Computed values

## C40 vanadium disilicide (space group P6222), (11-20)-oriented surface, film 5.3 angstroms in thickness
HSE06 results
DOS within ~0.2 eV of E_F: 0.336 states/eV per atom

## Ti4Ru (space group R-3m), (10-10)-oriented surface, film 6.4 angstroms in thickness
r²SCAN results
surface energy per unit area: 2.48 J/m²

## ZrTi3Fe4 (space group P4/mmm), neutral Ti-on-Zr antisite, 32-atom cell, from the pure elements
PBEsol results
defect formation energy: -0.69 eV

## Au6GeBi2 (space group P-3m1), (0001)-oriented surface, film 11.6 angstroms in thickness
HSE03 results
vacuum work function: 4.83 eV

## MgCd2S3 (space group Cmc21)
HSE06 results
cell parameter a: 12.35 Å
length of lattice vector b: 7.131 Å
c-axis lattice parameter: 6.678 Å
mass density: 3.900 g/cm3
average nearest-neighbor distance ⟨d_NN⟩: 2.482 Å
shortest interatomic distance d_min: 2.449 Å

## gallium(II) sulfide (space group R-3m), Ru at the Ga position (Ru_Ga), 1/14 substitution
r²SCAN+D3(BJ) results
computed maximum gap around the Fermi energy: 0.530 eV
computed HOMO-LUMO energy gap ΔE_HL: 0.000 eV
expt.: GaS (3-layer polytype, R-3m): band gap = 2.55 eV (film, room-temperature photoluminescence)

## TaNb2Ge2 (space group P4/mbm), (101) surface, 9.4 Å film
rev-vdW-DF2 results
remark: doubtful: it includes the strain energy of another functional's geometry
surface energy per unit area: 2.19 J/m²

## Sr2TiAlO6 (space group Fm-3m)
BLYP results
DOS within ~0.4 eV of E_F: 0.471 states/eV per atom

## Ga4P2AsSb (space group P-4m2), neutral As-on-Ga antisite (next to 2 P and 2 Sb), 32-atom cell, from the pure elements
r²SCAN results
defect formation energy: 2.11 eV

## Rb4Ag2As2SeS7 (space group P1), closely spaced impurity pair
r²SCAN50 results
remark: doubtful: it includes the strain energy of another functional's geometry
pair binding energy (negative = bound): 0.001 eV

## In8Te3Se4S (space group P3m1), P at the Se position (P_Se) (site 3 of 4), 1/12 substitution
r²SCAN+D3(BJ) results
remark: doubtful: the moment doesn't fit the electron count, so bands are partly filled on this k-mesh
net spin magnetic moment per cell: 0.556 μ_B
maximum spin magnetic moment on a single atom: 0.130 μ_B

## tetragonal dichromium boride, Te at the B position (Te_B), 1/8 substitution
r²SCAN+SOC results
energy of substitution: 6.91 eV